Computed values

BaCuPTe₄ in I4̄ was studied in TASK, where its effective mass of electrons equals 1.54 m_e.
Within HSE06, antifluorite potassium hexachlororhenate in Fm3̄m (remark: not the ground state) is found to have an average volume per atom of 28 Å^3/atom. As measured, K2ReCl6 (Fm-3m) has a volume of 26.64 Å³/atom (diffraction).